First-principles data

MACE-MPA-0 (machine-learned potential) run on In2NP [P-4m2] finished: K0 = 77 GPa
MACE-MPA-0 (machine-learned potential) run on ordered CdSe0.5Te0.5 [P-4m2] finished: K0 = 36 GPa
GGA-PBE run on Mg3SSeTe [P3m1] finished: K0 = 43 GPa
MACE-MPA-0 (machine-learned potential) run on Cr2WMoBa4O12 [I4/mmm] (remark: not the ground state) finished: K0 = 135 GPa
PET-OMAD-S+D3(BJ) (machine-learned potential) run on Cd6S2Se3Te [P3m1] finished: K0 = 56 GPa
PET-OMat-S (machine-learned potential) run on CdHgZn2Te4 [I-4] finished: K0 = 38 GPa
PET-OMat-S (machine-learned potential) run on ordered GaP0.5As0.5 [P3m1], at the lattice parameters of Al2PAs finished: K0 = 68 GPa
GGA-PBE run on barium metastannate [Cmmm], at the lattice parameters of PbSnO3 finished: K0 = 148 GPa; vs experimental value: BaSnO3 (cubic perovskite, Pm-3m): bulk modulus 176 GPa (powder, 300 K, high-pressure synchrotron x-ray diffraction)